Within r2SCAN, NbTi3C2N2 in I4/mmm is found to have a density of 5.921 g/cm3, a mean NN distance of 2.143 Å, a unit-cell edge length a of 4.331 Å, a lattice parameter c of 8.629 Å and an average of the 6 shortest interatomic distances from the Nb site of 2.176 Å. CsPdBr3 in C2/m was studied in M06-SX, where its calculated VBM–CBM gap equals 3.14 eV. Within HSE06, HgMg3S2Te2 in Cm is found to have a calculated VBM–CBM gap of 1.04 eV. HgZn3SeTe3 in Pmm2 (+2.25% shear strain between [100] and [010]) was studied in PBEsol, where its calculated minimum direct band gap equals 0.342 eV. Within r2SCAN+D3(BJ), Bi2ZrO5 in Cmc2_1 is found to have a calculated VBM–CBM gap of 3.10 eV. BeZn3SeTe3 in R3m was studied in PBEsol+D3(BJ) (remark: doubtful: it includes the strain energy of another functional's geometry), where its formation energy from the elements equals -0.30 eV/atom. Within MACE-MPA-0 (machine-learned potential), Au2AgSn in I-4m2 is found to have a C44 of 7.86 GPa, a Voigt-Reuss-Hill Poisson ratio ν_VRH of 0.449, a polycrystalline longitudinal sound velocity of 2.739 km s⁻¹, a vt (polycrystal) of 0.833 km s⁻¹ and an elastic-constant Debye temperature TD of 104.8 K. Cd2Be4S3Se3 in P3m1 was studied in HSE06 (remark: without LO-TO splitting), where its ω_max(Γ) equals 647 1/cm. Within SevenNet-l3i5+D3(BJ) (machine-learned potential), Zn2PbGeP4 in I-4 is found to have a GH of 23.28 GPa, a VRH Young's modulus of 62.57 GPa, a highest zone-center phonon frequency of the computed cell of 332.0 1/cm, a formation energy referenced to the I-42d phases of ZnGeP2 and ZnPbP2 of -5.769 meV atom⁻¹, a Voigt-Reuss-Hill Poisson ratio ν_VRH of 0.344 and a polycrystalline longitudinal sound velocity of 4.386 km s⁻¹. Within r2SCAN, MgTaSb in P4/nmm (on the lattice of MgHfSb) is found to have a mean NN distance of 2.985 Å and an average of the 12 shortest interatomic distances from the Ta site of 3.040 Å. Within PET-OMAD-S (machine-learned potential), BaSr5Si2O10 in Fmm2 (-3.6% biaxial strain in the (001) plane, other dimensions held) is found to have a ΔE vs. the undeformed cell of 26.41 meV atom⁻¹ and an average in-plane stress (tensile positive) of -9.012 GPa. HfTi2SiC4 in P3m1 was studied in SevenNet-0 (machine-learned potential) (remark: doubtful: it relaxed to a cell whose proportions differ from the given one's by over 8%), where its GH equals 41.75 GPa, its VRH Young's modulus equals 115.8 GPa, its C11 equals 266.1 GPa, its C12 equals 186.4 GPa, its C13 equals 158.6 GPa and its C33 equals 154.4 GPa. YZr2N3 in I4/mmm was studied in optB88-vdW, where its mean atomic volume equals 13.0 Å3/atom. Al2Ga2P3As in P3m1 was studied in LDA, where its formation energy from the elements equals -0.46 eV/atom. CaO2 in C2/c was studied in PET-MAD-S 1.6 (machine-learned potential), where its energy difference ΔE with respect to the Immm phase equals -20.62 meV atom⁻¹. Al2SeSBr2 in P-1 was studied in rVV10 (remark: doubtful: it relaxed to a cell whose proportions differ from the given one's by over 8%), where its calculated minimum direct band gap equals 2.978 eV. CsRbLiInH6 in P3m1 was studied in PBEsol, where its formation energy from the elements equals -0.16 eV/atom. Within N12-SX, KSnH in Ama2 (-2% biaxial strain in the (001) plane) is found to have a calculated minimum direct band gap of 0.920 eV. Within r2SCAN, BaGa2 in I4_1/amd is found to have a density of 5.356 g/cm3, a mean NN distance of 2.943 Å, a unit-cell edge length a of 4.649 Å, a lattice parameter c of 15.88 Å and an average of the 3 shortest interatomic distances from the Ga site of 2.666 Å. Within PET-OMAD-S (machine-learned potential), hexagonal NbB2 (-0.8% biaxial strain in the (10-10) plane) is found to have a ΔE vs. the undeformed cell of 1.877 meV atom⁻¹ and an average in-plane stress (tensile positive) of -4.211 GPa. SO2 in Pmc2_1 was studied in rVV10, where its lowest q = 0 optical phonon frequency ν_opt (minus sign if imaginary) equals -147.0 1/cm. BaSrBiSbO6 in Cm was studied in rev-vdW-DF2, where its mean atomic volume equals 15.4 Å3/atom. Within PBEsol, Nb3CN2 in Cm is found to have a formation energy from the elements of -0.99 eV/atom. AlB2N3 in P3m1 (at 4.5 GPa) was studied in PET-OMAD-S (machine-learned potential), where its mean atomic volume equals 7.3 Å3/atom. Within LDA, cubic MgZrF6 is found to have a calculated minimum direct band gap of 6.837 eV. CsScSe2 in R3m was studied in SCAN (remark: doubtful: it includes the strain energy of another functional's geometry), where its formation energy from the elements equals -1.80 eV/atom. TaNb5As2P4 in Imm2 was studied in PBEsol, where its lowest q = 0 optical phonon frequency ν_opt (minus sign if imaginary) equals 63.27 1/cm. Measurements on AgInTe2 (I-42d) at ambient pressure find a = 6.44, c = 12.634 Å (experiment). Measurements on AgInTe2 (chalcopyrite, I-42d) at ambient pressure find a density of 6.12 g/cm³ (X-ray). AgInTe2 in I-42d (at 1.5 GPa) was studied in HSE06, where its unit-cell edge length a equals 6.458 Å, its lattice parameter c equals 12.68 Å, its density equals 6.002 g/cm3, its mean NN distance equals 2.776 Å, its shortest bond length from Ag to its first coordination sphere equals 2.773 Å and its maximum first-shell bond length around silver equals 2.773 Å. Within r2SCAN, ZrNbTi2N4 in Pmm2 is found to have a density of 6.689 g/cm3, a mean NN distance of 2.161 Å, a unit-cell edge length a of 3.014 Å, a b of 5.317 Å, a lattice parameter c of 5.203 Å and an average of the 6 shortest interatomic distances from the Ti site of 2.159 Å. Within r2SCAN, MgLa2Ga3 in P4/mmm is found to have a lowest q = 0 optical phonon frequency ν_opt (minus sign if imaginary) of 59.64 1/cm. Within r2SCAN, Pb3SnSeS3 in Cm is found to have a formation energy from the elements of -0.61 eV/atom. Within TM, RbK2NaI4 in P2/m is found to have a formation energy from the elements of -1.62 eV/atom.